Calculated properties

According to PET-OMAD-S (machine-learned potential), CSi3 (R-3m) has a V/N of 15.2 Å³ per atom.

At the PBE+D3 level, Ba3Al2Si2 (Immm) (+1% biaxial strain in the (010) plane) shows a V/N of 31.3 Å³ per atom. In experiments on unstrained Ba3Al2Si2 (Immm), the volume is 29.86 Å³/atom (diffraction).

According to Stillinger-Weber (force field), ordered CdTe₀.₂₅S₀.₇₅ (No. 215) (+1.6% uniaxial deformation along [111]) has a V/N of 27.2 Å³ per atom.

At the DFT-LDA level, Ge2SbBiTe5 (P3m1) shows a V/N of 28.6 Å³ per atom.

According to DFT-LDA, wurtzite GaP (No. 186) has a V/N of 19.7 Å³ per atom. Experimentally, GaP (F-43m) has a volume of 20.24 Å³/atom (diffraction).

At the DFT-LDA level, L11 PtCu (R-3m) (-2% uniaxial strain along [0001]) shows a V/N of 12.9 Å³ per atom.

According to MACE-MPA-0 (machine-learned potential), GaAl₂P₂As (No. 44) has a V/N of 21.6 Å³ per atom.

At the DFT-LDA level, Mg₂YCP (No. 99) shows a V/N of 17.3 Å³ per atom.